Computed values

In the lab, Si (phase not stated) shows a smallest direct gap of 3.4 eV (4.2 K, at Γ point). hexagonal diamond Si (P63/mmc) was studied in hybrid DFT (HSE06), where its theoretical smallest valence-to-conduction band gap at the same k-point equals 1.742 eV. Within DFT-PBEsol, OsMg2H6 (Fm-3m) (+3% biaxial strain in the (111) plane, other dimensions held) is found to have a strain energy E_s of 8.089 meV atom⁻¹ and a mean in-plane stress σ_∥ (positive = tensile) of 5.318 GPa. InTl2LiF6 (Fm-3m) (-1% uniaxial strain along [001]) was studied in DFT (LDA), where its theoretical bandgap equals 3.8 eV. Within SevenNet-0 (machine-learned potential), LaBa2PO6 (Fm-3m) is found to have a mean atomic volume of 14 Å³/atom. Pb2TeSe5 (C2/c) was studied in DFT-PBEsol, where its average distance from the Se site to its first coordination shell equals 2.634 angstrom. Within PBE0@PBE, In2Zn2O5 (P63/mmc) (+1% biaxial strain in the (0001) plane) is found to have a theoretical smallest valence-to-conduction band gap at the same k-point of 3.221 eV. Within hybrid DFT (HSE06), AlTlSb2 (P-4m2) is found to have a theoretical smallest valence-to-conduction band gap at the same k-point of 0.158 eV. Within revPBE+D3(BJ), HgSrPBr (Pmm2) is found to have a compression modulus of 25 GPa. Measurements on unstrained BiFeO3 (rhombohedral, R3c) find a = 5.563, c = 13.829 Å (ceramic, X-ray diffraction). Measurements on unstrained BiFeO3 (perovskite, R3c) find a density of 8.331 g/cm³ (from unit-cell volume). Within DFT-PBEsol, rhombohedral bismuth iron oxide (+2.4% biaxial strain in the (0001) plane) is found to have a lattice parameter a of 5.678 angstrom, a c lattice constant of 13.37 angstrom, a volumetric mass density of 8.346 g/cm³, a nearest-neighbor distance averaged over all atoms of 2.024 angstrom, a smallest first-neighbour distance of oxygen of 1.955 angstrom and a longest O–X distance (X = first-shell neighbor) of 2.492 angstrom. Within DFT-PBE, Zn6CdMgS8 (P-42m) is found to have a lowest Γ-point phonon frequency excluding acoustic modes (imaginary reported as negative) of 65.60 1/cm, an average ε_∞ of 5.684 and a long-wavelength refractive index n_∞ averaged over polarisation directions of 2.384. Measurements on LaS (Fm-3m) find a volume of 25.08 Å³/atom (diffraction). Within PET-OMAD-S (machine-learned potential), rock salt lanthanum monosulphide is found to have a mean atomic volume of 25 Å³/atom. AlCuCoRh (F-43m) was studied in MACE-MPA-0 (machine-learned potential), where its mean atomic volume equals 13 Å³/atom. AlGaBAs3 (P3m1) was studied in DFT (r2SCAN), where its transverse elastic wave velocity in the polycrystal equals 3.453 km/s and its Debye temperature (elastic) equals 421.0 K. PbCdSSe (R3m) (-1% biaxial strain in the (10-10) plane) was studied in rev-vdW-DF2, where its strain energy E_s equals 1.416 meV atom⁻¹ and its mean in-plane stress σ_∥ (positive = tensile) equals -0.895 GPa. Within DFT-PBE, GaAl2PAs2 (I-4m2) (+3% biaxial strain in the (001) plane, other dimensions held) is found to have a strain energy E_s of 18.85 meV atom⁻¹ and a mean in-plane stress σ_∥ (positive = tensile) of 4.235 GPa. Al3ScIn4N8 (Cm) was studied in DFT (LDA), where its electron band mass equals 0.17 mₑ.